Calculated properties

Measurements on AgBiP2Se6 (R-3) find a = 6.644, c = 39.636 Å (powder X-ray diffraction). With DFT-PBE, we obtain for rhombohedral AgBiP2Se6 (#148) a c of 45.271 Å.
Experiment gives V2CAs (P63/mmc) a = 3.111, c = 11.39 Å (293 K, powder XRD). Calculations on V2CAs MAX phase with DFT-r2SCAN yield a c of 11.248 Å.
Experiment gives TlCuSe2 (I-42d) a = 5.844, c = 11.65 Å (chalcopyrite, L.T., 298 K). With DFT-PBE, we obtain for TlCuSe2 (I-42d) a c of 12.007 Å.
In experiments on In6S7 (P21/m), c = 17.166 Å (on the paper's own axes). With DFT-r2SCAN, we obtain for monoclinic In6S7 (hexaindium heptasulfide) (#11) a c of 17.384 Å and a β of 101.99 °.
In the lab, OsAl2 (I4/mmm) shows a = 3.162, c = 8.302 Å (MoSi2 type). Calculations on MoSi2-type OsAl2 with DFT-HSE06 yield a c of 8.286 Å.
As measured, Zn2In2S5 (R3m) has a = 3.85, c = 46.27 Å (IIIa, 300 K). Calculations on Zn2In2S5 (R3m) with DFT-PBEsol yield a c of 45.295 Å.
In the lab, YAg2 (I4/mmm) shows a = 3.701, c = 9.201 Å (MoSi2 type). With DFT-HSE06, we obtain for tetragonal YAg2 (#139) a c of 9.294 Å.
In the lab, TiAu2 (I4/mmm) shows a = 3.43, c = 8.538 Å (diffraction). With DFT-PBEsol, we obtain for tetragonal TiAu2 (#139) a c of 8.462 Å.